DFT results

| formula | symmetry | case | lab value | theory | remark | result |
|---|---|---|---|---|---|---|
| tetragonal MnCuCo4Sn2 | P4/mmm | +1.5% biaxial strain in the (001) plane | - | DFT (r2SCAN) | doubtful: it relaxed to a cell whose proportions differ from the given one's by over 8% | magnetic moment per atom 0.99 Bohr magnetons per atom |
| orthorhombic Pb2CdSnTe4 | Cmmm | - | - | PET-MAD-S 1.6 (machine-learned potential) | - | B0 40 GPa |
| RuB | P-6m2 | at 4.5 GPa | - | DFT (r2SCAN) | - | DOS near EF (about ±0.2 eV) 0.254 states/eV per atom; Fermi velocity averaged over the Fermi surface 7.129 10⁵ m/s |
| monoclinic Ni3AgSn2Sb | Cm | at 4 GPa | - | SevenNet-l3i5 (machine-learned potential) | - | atomic volume 17.0 Å³ per atom |
| monoclinic InNbP2O8 | C2/m | - | - | hybrid DFT (HSE06) | - | shortest O nearest-neighbour distance 1.474 Å; first-shell O bond distance (max.) 1.552 Å |
| triclinic C2H8Cl2N4Te2Zn | P-1 | - | - | rVV10 | - | theoretical Eg (direct) 2.510 eV |
| rhombohedral TiSHCl | R3m | -1.6% biaxial strain in the (0001) plane | - | rVV10 | - | average electron effective mass 1.46 m₀ |
| orthorhombic La4CSeS | Imma | - | - | PET-MAD-S 1.6 (machine-learned potential) | - | Voigt–Reuss–Hill shear modulus 34.92 GPa; Young's modulus (Voigt–Reuss–Hill average) 87.34 GPa; νH 0.250; longitudinal sound velocity vl (polycrystalline) 4.340 km/s; transverse elastic wave velocity in the polycrystal 2.504 km/s; Debye temperature from elastic wave velocities 269.7 K |
| tetragonal Pb9SnBi2 | P4/mmm | - | - | DFT (r2SCAN) | doubtful: the k-mesh, or the interpolation on it, may be too coarse | DOS near EF (about ±0.4 eV) 0.468 states/eV per atom |
| SrAg2SnSe4 | I-42m | - | - | SCAN | doubtful: it includes the strain energy of another functional's geometry | ΔHf -0.75 eV/atom |
| monoclinic Ta4Mo3 | C2/m | +0.5% biaxial strain in the (001) plane | - | DFT (r2SCAN) | - | cell parameter a 10.39 Å; b 3.241 Å; unit-cell edge length c 7.134 Å; mass per unit volume 14.11 g/cm3; average nearest-neighbor distance ⟨dNN⟩ 2.757 Å; shortest Mo nearest-neighbour distance 2.744 Å |
| C3H6N2S | P21/c | at 1 GPa | - | MS1 | doubtful: the cells may differ in a second way, such as a distortion that only some of them made, so their differences needn't come from the stated change | theoretical Eg (direct) 4.076 eV |
| Cu2ZnVS4 | I-4 | - | - | PET-OMat-S (machine-learned potential) | - | Voigt–Reuss–Hill shear modulus 23.52 GPa; Young's modulus (Voigt–Reuss–Hill average) 64.03 GPa; C11 96.40 GPa; C12 66.64 GPa; C13 67.57 GPa; C33 95.82 GPa |
| hexagonal ScNiGa | P-62m | - | - | DFT-PBEsol | - | ΔHf -0.70 eV/atom |
| chalcopyrite copper thiogallate | - | -0.75% uniaxial strain along [100] | unstrained CuGaS2 (chalcopyrite, I-42d): band gap = 2.38 eV (298 K); unstrained CuGaS2 (I-42d): hole mass = 0.69 m_e (single crystal, Hall-effect analysis) | hybrid DFT (HSE06) | - | theoretical Eg (direct) 2.208 eV; direction-averaged hole mass mh (harmonic mean) 0.507 m₀; E(ε) − E(0) 0.223 meV per atom; σ (uniaxial, tension positive) -0.482 GPa |
| hexagonal CrV2WN4 | P-6m2 | -3% uniaxial strain along [0001] | - | DFT-PBEsol | - | DOS near EF (about ±0.2 eV) 0.503 states/eV per atom; E(ε) − E(0) 20.91 meV per atom; σ (uniaxial, tension positive) -25.55 GPa |
| InGa3Al2N6 | C222 | -2% biaxial strain in the (001) plane | - | DFT-PBEsol | - | E(ε) − E(0) 7.274 meV per atom; half-trace of the in-plane stress tensor (compression negative) -5.127 GPa |
| cubic NaSrGeNbO6 | F-43m | - | - | mBJ | doubtful | direction-averaged hole mass mh (harmonic mean) 1.579 m₀ |
| LaYFe2CSi2 | Cm | -1.2% uniaxial strain along [010] | - | SevenNet-0 (machine-learned potential) | - | atomic volume 16.5 Å³ per atom |
| orthorhombic BaNi2Ga5 | Immm | - | - | vdW-DF-cx | - | atomic volume 18.1 Å³ per atom |
| Y3Sc3RhPbSi | P-6 | -3.6% biaxial strain in the (0001) plane, other dimensions held | - | PET-MAD-S 1.6 (machine-learned potential) | - | E(ε) − E(0) 31.16 meV per atom; half-trace of the in-plane stress tensor (compression negative) -6.304 GPa |
| Hf8Cr | I4/mmm | - | - | DFT (r2SCAN) | - | DOS near EF (about ±0.2 eV) 1.403 states/eV per atom |
| W2MoCrN4 | P-62m | - | - | PET-OMat-S (machine-learned potential) | - | atomic volume 9.7 Å³ per atom |
| cubic Pu4As3P | Pm-3m | +1.5% biaxial strain in the (001) plane | - | DFT-PBEsol | - | DOS near EF (about ±0.2 eV) 3.656 states/eV per atom; near-EF spin polarization 98.12 %; maximum local spin moment 4.649 μ_B; E(ε) − E(0) 8.022 meV per atom; half-trace of the in-plane stress tensor (compression negative) 3.344 GPa |
| hexagonal Zr3ReAl3Si2 | P-62m | +3% uniaxial strain along [0001] | - | r2SCAN+SOC | - | theoretical energy band gap 0.00 eV |
| trigonal SnGe2STe2 | P-3m1 | at 2 GPa | - | DFT (r2SCAN) | doubtful | DOS near EF (about ±0.2 eV) 0.048 states/eV per atom |
| HfZr3Ti4Ge4 | Amm2 | -1.2% biaxial strain in the (010) plane | - | PET-OMat-S (machine-learned potential) | - | E(ε) − E(0) 4.838 meV per atom; half-trace of the in-plane stress tensor (compression negative) -3.636 GPa |
| trigonal InSiO3 | P-31m | on the lattice of InGeO3 | - | DFT-PBEsol | - | direction-averaged hole mass mh (harmonic mean) 1.003 m₀; Voigt–Reuss–Hill shear modulus 51.68 GPa; Young's modulus (Voigt–Reuss–Hill average) 128.8 GPa; C11 191.0 GPa; C12 64.23 GPa |
| tetragonal CuPtNiGa | P4/nmm | - | - | HISS | - | theoretical energy band gap 0.00 eV |
| Ta4Os2NiPdSn4 | I-4 | - | - | hybrid DFT (HSE06) | - | mass per unit volume 12.53 g/cm3; average nearest-neighbor distance ⟨dNN⟩ 2.610 Å; cell parameter a 6.139 Å; unit-cell edge length c 12.27 Å; average distance from the Os site to its 8 nearest neighbors 2.663 Å |
| tetragonal TiTa4Fe5 | P4/mmm | - | - | DFT (r2SCAN) | - | DOS near EF (about ±0.2 eV) 0.588 states/eV per atom; near-EF spin polarization 62.96 %; maximum local spin moment 1.506 μ_B |
| rhombohedral SnBiSe3 | R-3 | -1.6% biaxial strain in the (0001) plane | - | HSE06+D3 | - | theoretical energy band gap 0.77 eV |